ZnNiPt2O6 (space group Cmmm, #65)
functional: r2SCAN meta-GGA
volume per atom: 10.6 Å3/atom

Li3SbO4 (lithium orthoantimonate) (space group Cmcm, #63)
functional: r2SCAN meta-GGA
volume per atom: 9.3 Å3/atom
expt.: Li3SbO4 (P2/c): volume = 9.49 Å³/atom (293 K, diffraction)